Computed values

SnSSe (space group P-3m1), -0.8% biaxial strain in the (0001) plane by DFT-LDA → strain energy 1.375 meV per atom, ⟨σ_∥⟩ (tension positive) -1.121 GPa
CHf (space group Fm3̄m), on the lattice of TiC by DFT (PBEsol) → Poisson's ratio (Hill) 0.274, longitudinal sound speed in the polycrystalline material 7.662 km/s, polycrystalline transverse sound velocity 4.279 km/s, Θ_D (elastic) 660.4 K [experimental value: unstrained CHf (NaCl type, Fm-3m): Debye temperature 461 K (298 K, diffraction, X-ray Debye-Waller factors); unstrained CHf (cubic, Fm-3m): Poisson's ratio 0.18]
ordered InP₀.₅As₀.₅ (space group Pm) by DFT (PBE) → V/N 27.8 Å3/atom
Mo₂ReSe₈Ti (space group P6̄m2) by r2SCAN meta-GGA (remark: doubtful) → mean density of states in a window of roughly ±0.4 eV centred on E_F 0.292 states/eV per atom
BaMnO₃ (space group P6₃mc), +1.5% biaxial strain in the (0001) plane by SCAN → maximum local spin moment 2.684 μ_B [experimental value: unstrained BaMnO3 (hexagonal, P63/mmc): ordered moment 3 μB (for Mn, 1.8 K)]
ordered InSe₀.₅S₀.₅ (space group P6̄m2) by DFT-LDA → C33 39.37 GPa, C44 9.35 GPa, Poisson's ratio (Hill) 0.282
AlNb₈Ni₂Si (space group P422) by DFT (PBE) → mean density of states in a window of roughly ±0.4 eV centred on E_F 0.873 states/eV per atom
CoCuSi₂ (space group Pmn2₁) by DFT (PBEsol) (remark: doubtful: it includes the strain energy of another functional's geometry) → formation energy from the elements -0.28 eV/atom
Ba2MnHgS4 (space group P4/mmm) by DFT (PBE) → C13 8.54 GPa, C33 48.05 GPa, C44 3.23 GPa, maximum local spin moment 3.656 μ_B
BaCdSb2 (space group I4/mmm), -4.5% biaxial strain in the (001) plane by r2SCAN meta-GGA → V/N 30.7 Å3/atom
ordered In₀.₅Al₀.₅BP₂ (space group Amm2), -1% uniaxial strain along [001] by AM05 → m_e* 0.56 m_e
Al₆TaTi (space group P4/mmm), +1% biaxial strain in the (001) plane by r2SCAN meta-GGA → mean density of states in a window of roughly ±0.2 eV centred on E_F 0.277 states/eV per atom
Ge2STe (space group P4/nmm), at 3 GPa by PET-MAD-S 1.6 (machine-learned potential) → V/N 22.6 Å3/atom
ordered PtSi₀.₅Ge₁.₅ (space group Cm) by revPBE → calculated VBM–CBM gap 0.00 eV
ordered In₀.₅Ga₀.₅N (space group P4̄m2), +1.8% shear strain between [110] and [001] by DFT (PBE) → strain energy 1.396 meV per atom, shear stress τ 1.779 GPa
CdZnGe2O6 (space group R3) by GW (G₀W₀@PBE) → calculated VBM–CBM gap 3.59 eV
ordered Ta₀.₅Nb₀.₅SeTe (space group P6̄m2) by PBE+D3(BJ) → formation energy from the elements -0.58 eV/atom
Li2SiO3 (space group Cmc21), -3.6% biaxial strain in the (001) plane, other dimensions held by rev-vdW-DF2 → m_e* 0.56 m_e
AlO₄SiTl (space group P6₃) by SevenNet-l3i5 (machine-learned potential) → V/N 15.6 Å3/atom [experimental value: AlO4SiTl (P21/c): volume 15.04 Å³/atom (diffraction)]
ordered BaZr₀.₅Ti₀.₅O₃ (space group Amm2), -2% biaxial strain in the (100) plane by HSEsol → calculated E_g^dir 4.472 eV
Hf₄Si₅W (space group R3̄m), at 9 GPa by PW91 → V/N 17.5 Å3/atom
C₄Si₃Ti (space group P3m1) by DFT (PBE) → calculated VBM–CBM gap 0.83 eV
CuFe₂S₄ (space group Fd3̄m), at 1.5 GPa by r2SCAN meta-GGA → V/N 15.3 Å3/atom
CNNbW (space group Pmn2₁) by DFT-LDA → a-axis lattice constant 2.897 angstrom, unit-cell edge length b 5.657 angstrom, lattice parameter c 5.042 angstrom, mass density 12.17 g cm⁻³, nearest-neighbor distance averaged over all atoms 2.170 angstrom
S₂Se₃TeZn₆ (space group P3m1) by r2SCAN meta-GGA (remark: doubtful: it includes the strain energy of another functional's geometry) → formation energy from the elements -0.82 eV/atom
CGe₃Si₂ (space group P3m1), -0.5% biaxial strain in the (0001) plane by AM05 → V/N 18.2 Å3/atom
FeN₂V (space group P4̄m2), -1% uniaxial strain along [100] by MACE-MPA-0 (machine-learned potential) → V/N 9.8 Å3/atom
Al₂GaN₃ (space group P3m1), P3m1 order with 33% unlike pairs by PET-OMat-S (machine-learned potential) → formation energy from the elements -1.14 eV/atom
ordered CdS₀.₅Se₀.₅ (space group P3m1), +1.5% biaxial strain in the (11-20) plane by HSE06 hybrid DFT → calculated E_g^dir 1.316 eV
β-NiZn (space group Pm-3m), -3.6% uniaxial strain along [001], other dimensions held by MACE-MPA-0 (machine-learned potential) → strain energy 8.123 meV per atom, σ (uniaxial, tension positive) -6.426 GPa
ordered In₀.₅Ga₀.₅Se₀.₇₅Te₀.₂₅ (space group P3m1), +2.4% shear strain between [11-20] and [0001] by PBE+D3(BJ) → strain energy 0.458 meV per atom, shear stress τ 0.215 GPa
Sc₂Se₂Te (space group R3m), -1% biaxial strain in the (0001) plane by PBE+D3(BJ) → strain energy 1.811 meV per atom, ⟨σ_∥⟩ (tension positive) -1.127 GPa